[PBE0@PBE] MoSe4Te4W3 [Pmm2], biaxially strained by -1.5% in the (010) plane: computed smallest valence-to-conduction band gap at the same k-point = 1.877 eV
[PW91] Co3GeNiSi3 [R3] (remark: doubtful: it includes the strain energy of another functional's geometry): formation enthalpy = -0.41 eV per atom
[PW91] Ag3Li [I4/mmm]: cell volume per atom = 16.9 Å³/atom
[r²SCAN+D3(BJ)] Cd4HgTe6Zn [Pm], under uniaxial strain of +1.5% in the [010] direction: m_e* = 0.07 m0
[BLYP] ordered Hg0.8Zn0.2Se [R3m], biaxially strained by -1% in the (0001) plane: E_strain = 1.786 meV atom⁻¹, ⟨σ_∥⟩ (tension positive) = -0.872 GPa
[PBE] Ga5AlAs5P [P3m1]: orientationally averaged effective hole mass (harmonic average) = 0.101 m0
[PBEsol0] BaO6SrTi2 [P4/mmm], using the BaSrHf2O6 cell parameters: computed VBM–CBM gap = 3.42 eV; vs experimental value: Ba0.5Sr0.5TiO3 (alloy, Pm-3m): optical gap = 3.96 eV (film)
[CHGNet 0.3.0 (machine-learned potential)] cubic O3SrZr [Pm-3m]: cell volume per atom = 14.8 Å³/atom; vs experimental value: O3SrZr (Pnma): volume = 13.79 Å³/atom (diffraction)
[PBEsol] FeO [Fm-3m], +1.5% uniaxial strain along [111]: magnetization M = 2.00 Bohr magnetons per atom
[PBE+D3(BJ)] Cd3ZnSe4 [P3m1], -2.25% biaxial strain in the (0001) plane: orientationally averaged effective hole mass (harmonic average) = 0.199 m0
[PET-OMAD-S (machine-learned potential)] Hf3Ti2Si3 [P63/mcm]: elastic stiffness constant C44 = 67.94 GPa, ν_H = 0.257, longitudinal wave velocity of the polycrystalline aggregate = 5.120 km s⁻¹, S-wave velocity of the polycrystalline material = 2.927 km s⁻¹, Debye temperature Θ_D from the average sound velocity = 379.1 K
[r2SCAN] Al4SiO8 [C2/m], at 1.5 GPa: m_e* = 0.42 m0